With LDA, we obtain for TaW2Nb [Pmmm] a mean atomic volume of 16.1 Å³ per atom.
Calculations on ordered Hf0.75Ti0.25O2 [P-43m] with CHGNet 0.3.0 (machine-learned potential) yield a mean atomic volume of 10.9 Å³ per atom.
Calculations on Al3As2Bi [P3m1] (in the Al3As2Sb lattice) with PBEsol0 yield a computed bandgap of 1.18 eV.
Calculations on NaAgBr2 [P3m1] (in the NaAgCl2 lattice) with TPSS yield an average electron effective mass of 0.27 m₀.
With PBEsol, we obtain for In3GaAl2N6 [P3m1] ((11-20) biaxial strain, ε = -2.4%) a strain perpendicular to the (11-20) plane of 2.180 %.
Calculations on w-BN [P63mc] (+1% biaxial strain in the (10-10) plane) with PET-OMat-S (machine-learned potential) yield a mean atomic volume of 6.1 Å³ per atom. Measurements on unstrained BN (F-43m) find a volume of 5.91 Å³/atom (diffraction).
Calculations on Nb2RuCu [P4/mmm] with PBEsol yield a mean atomic volume of 15.1 Å³ per atom.
Calculations on matlockite-type SrFCl [P4/nmm] with PET-OMat-S (machine-learned potential) yield a mean atomic volume of 20.4 Å³ per atom. Experimentally, SrFCl (P4/nmm) has a volume of 19.74 Å³/atom (diffraction).
With PBE, we obtain for cubic perovskite calcium titanate (at p = 3 GPa) (remark: without LO-TO splitting) a highest Γ-point phonon frequency of 572 cm⁻¹.
With GFN1-xTB (tight binding), we obtain for ordered W0.75Mo0.25S0.5Se1.5 [Pm] (uniaxially strained by +3% along [010]) (remark: doubtful) an average electron effective mass of 0.90 m₀.
With PBE, we obtain for 4H-germanium ((0001) biaxial strain, ε = +1.2%) a strain energy of 2.806 meV per atom and an average in-plane normal stress (+ tensile, − compressive) of 1.593 GPa.
Calculations on ordered Ga0.75Al0.25P0.875As0.125 [P3m1] with GFN1-xTB (tight binding) yield an elastic modulus C44 of 29.91 GPa, a Poisson's ratio (Hill) of 0.270, a HV (empirical estimate) of 5.568 GPa, a polycrystalline P-wave velocity of 5.735 km/s, a polycrystalline shear wave velocity of 3.221 km/s and a Debye characteristic temperature from elastic data of 379.1 K.